Static dielectric constant: calculated and measured

pyrochlore Nd2Zr2O7. Calculations give 33.4 with DFT (r2SCAN). In the lab it is 23.4 (ceramic).

InSe (R3m). Calculations give 9.7 with HSE06+D3. Measurements give 7.6 (layered, along c, reflectivity), 10.3 (layered, in the basal plane, reflectivity), 7.8 (along c) and 10.9 (in the basal plane).

LiCuVO4 (Imma). Calculations give 14.1 with PBE0, 15.2 with DFT-PBEsol, 14.5 with hybrid DFT (HSE06), 11.7 with HSE06+D3 and 17.9 with DFT-PBE. Experiment gives 7.4 (single crystal, along a, 2 K, linear background of quasi-static polarisation loops).

rock-salt EuS (Fm-3m). Calculations give 14.4 with B3LYP, 13.9 with hybrid DFT (HSE06), 14.1 with HSE06+D3 and 14.8 with HSEsol. Measurements give 11.1.

monoclinic double perovskite Sr2YNbO6. Calculations give 31.6 with PBE0, 29.1 with DFT (LDA), 30.7 with DFT (r2SCAN), 37.4 with DFT-PBE and 29.9 with r2SCAN+D4. Experiment gives 32 (ceramic, microwave frequency).

double perovskite La2MgSnO6. Calculations give 21.6 with DFT (r2SCAN). Experiment gives 19.7 (powder, Hakki-Coleman microwave resonator).

Na3AlF6 (P21/c). Calculations give 6.87 with DFT-PBEsol, 6.17 with DFT (LDA), 6.82 with PBE0, 6.07 with DFT (r2SCAN) and 7.34 with DFT-PBE. Experiment gives 6 (bulk value).

orthorhombic KClO4. Calculations give 5.99 with DFT (LDA), 5.69 with r2SCAN0, 7.4 with DFT-PBEsol, 5.94 with revPBE+D3 and 5.82 with DFT (r2SCAN). Measurements give 5.9 (295 K, dielectric measurement at 2 MHz).

α-NaVO3. Calculations give 6.61 with DFT (r2SCAN). Measurements give 17 (single crystal, along c).

cobalt blue (CoAl2O4). Calculations give 8.6 with r2SCAN+U+rVV10, with HSE06's ε∞, 8.7 with r2SCAN+U, with HSE06's ε∞ and 9.29 with PBEsol+U. Measurements give 9.34 (polycrystal, microwave dielectric measurement).

AgGaTe2 (I-42d). Calculations give 12.3 with DFT (r2SCAN), 10.5 with HSE06+D3, 12 with r2SCAN+rVV10 and 11.1 with r2SCANh. Measurements give 15 (chalcopyrite, in the basal plane) and 14.5 (along c, 300 K).

CsCl-type TlBr (Pm-3m). Calculations give 41.1 with DFT (LDA), 55.9 with HSEsol, 50.7 with DFT-PBEsol, 56.4 with DFT (r2SCAN) and 59.8 with r2SCAN0. In the lab it is 29.8 (table mostly at 300 K).